First-principles data

When the rubidium sodium mercury arsenide Rb₂Na₂HgAs₂ (space group R3̄m, #166) is calculated with r²SCAN, the volume is 35.7 Å^3/atom.
When GeSi₃ (space group P4̄m2, #115) (pressure: 6 GPa) is calculated with LDA, the volume is 19.3 Å^3/atom.
When the tantalum titanium aluminum nitride Ta₂TiAlN₂ (space group P4/nmm, #129) is calculated with GGA-PBEsol, the volume is 12.2 Å^3/atom.
We ran PET-MAD-S 1.6 (machine-learned potential) on LaIrZn (space group P-6m2) (+2.4% uniaxial strain along [1-100]) and found that its volume is 21.8 Å^3/atom.
We ran rVV10 on PNO2F6 (space group Cmmm) (at 0.5 GPa) (remark: doubtful: two programs disagree under rVV10) and found that its volume is 11.6 Å^3/atom.
We ran r2SCAN+rVV10 on intermetallic Ir₂CoNi (space group I4̄m2, #119) (remark: doubtful: a missing or small moment may come from starting with too little spin, or none) and found that its volume is 12.2 Å^3/atom.
We ran BEEF-vdW on intermetallic TiRuCoGa (space group F4̄3m, #216) and found that its volume is 13.4 Å^3/atom.
We ran optPBE-vdW on HgTe (mercury telluride) (space group P4₂/mnm, #136) (+0.5% equibiaxial strain in (001)) and found that its volume is 39.8 Å^3/atom. Experiment gives unstrained HgTe (F-43m) a volume of 33.70 Å³/atom (diffraction).
When Ca₆S₅Te (space group C2/m, #12) is calculated with PET-OMAD-S (machine-learned potential), the volume is 23.8 Å^3/atom.
When Te₂As₂S (space group R3̄m, #166) is calculated with r2SCAN+D3(BJ), the volume is 25.4 Å^3/atom.
We ran PET-OMat-S (machine-learned potential) on BaLaGa4 (space group P6/mmm) and found that its volume is 26.8 Å^3/atom.
We ran MACE-MPA-0 (machine-learned potential) on Ba2CaZn3O3S3 (space group R3) and found that its volume is 20.5 Å^3/atom.
We ran r²SCAN on GaAl2BP4 (space group R3m) (-2.4% biaxial strain in the (0001) plane) and found that its volume is 17.6 Å^3/atom.
When the strontium iridium indium silicide Sr₂Ir₂InSi (space group P4mm, #99) is calculated with r²SCAN, the volume is 24.4 Å^3/atom.
We ran GGA-PBEsol on RuNiCuAl2 (space group I4mm) (-1.2% uniaxial strain along [110]) and found that its volume is 12.3 Å^3/atom.
We ran GGA-PBEsol on CoSnSi (space group P21/m) and found that its volume is 15.5 Å^3/atom.